formula; space group; functional; bulk modulus [GPa]; observed
NaNbSeS; P-6m2; PET-MAD-S 1.6 (machine-learned potential); 71; -
rhombohedral Sn₃ZrS₈; R-3m, no. 166; DFT (PBEsol); 39; -
Ga2AlBAs4; Pm; DFT (PBE); 74; -
tetragonal PbCsBr₂Cl; P4/mmm, no. 123; PET-OMat-S+D3(BJ) (machine-learned potential); 22; -
monoclinic Ni₂PtPdGe₂Si₂; Pm, no. 6; PET-OMat-S (machine-learned potential); 142; -
cubic BiNb₆Sb; Pm-3, no. 200; SevenNet-0 (machine-learned potential); 153; -
KLaAl8; C2/m; PET-OMat-S (machine-learned potential); 56; -
zinc-blende gallium arsenide; -; PET-MAD-S 1.6 (machine-learned potential); 63; bulk modulus = 76.9 GPa (extrapolated to 0 K)
monoclinic Al₄BAs₄Sb; Cm, no. 8; PBE+D4; 75; -
orthorhombic SnSi₂CGe₂; Imm2, no. 44; PET-OMAD-S (machine-learned potential); 90; -
rhombohedral cadmium zirconate (CdZrO₃); R32, no. 155; MACE-MPA-0 (machine-learned potential); 129; -
cubic Hg₃CdTe₄; P-43m, no. 215; DFT (PBEsol); 42; -
Hf4TlSn2; Cmmm; PET-OMat-S (machine-learned potential); 104; -
cubic aluminum antimonide (AlSb); F-43m, no. 216; PET-OMat-S (machine-learned potential); 49; bulk modulus = 59.3 GPa (sphalerite, 300 K, from elastic constants, ultrasonic wave propagation)
orthorhombic PtCoFe; Imm2, no. 44; MACE-MPA-0 (machine-learned potential); 202; -
cubic Mo₄TaY; F-43m, no. 216; MACE-MPA-0 (machine-learned potential); 171; -
Mo4S7Se; P3m1; PET-OMat-S+D3(BJ) (machine-learned potential); 59; -
trigonal W₈Ti₂ZrHf; P3m1, no. 156; PET-MAD-S 1.6 (machine-learned potential); 195; -
monoclinic Sc₂GeSiO₇; Cm, no. 8; DFT (PBEsol); 149; -
rhombohedral Cd₈Te₃SSe₄; R3m, no. 160; PET-OMat-S (machine-learned potential); 40; -
tetragonal SiGe₅N₈; I-4, no. 82; DFT (PBE); 193; -
BaSr3BiSb; Imm2; SevenNet-0 (machine-learned potential); 22; -
tetragonal K₂Na₂HCl₃; I4/mmm, no. 139; MACE-MPA-0 (machine-learned potential); 17; -
monoclinic LiSbSeS; Cc, no. 9; PET-OMat-S (machine-learned potential); 18; -
bcc tantalum; -; DFT (PBE); 197; bulk modulus = 200 GPa
trigonal magnesium germanium nitride (MgGeN₂); P3m1, no. 156; PBEsol+D3; 132; -
monoclinic ScLuSi₂O₇; C2, no. 5; MACE-MPA-0 (machine-learned potential); 153; -
monoclinic Ni₄Pd₂Fe; C2/m, no. 12; EAM (force field); 152; -
rock-salt zirconium nitride; Fm-3m, no. 225; PET-OMat-S (machine-learned potential); 239; bulk modulus = 216 GPa (single crystal, from measured single-crystal elastic constants)
tetragonal AlRu₂Nb; P4/mmm, no. 123; DFT (PBE); 222; -
monoclinic Al₅Cu₂Ni₂Ir; Cm, no. 8; MACE-MPA-0 (machine-learned potential); 127; -
cubic SnZrBa₂O₆; Fm-3m, no. 225; WC; 154; -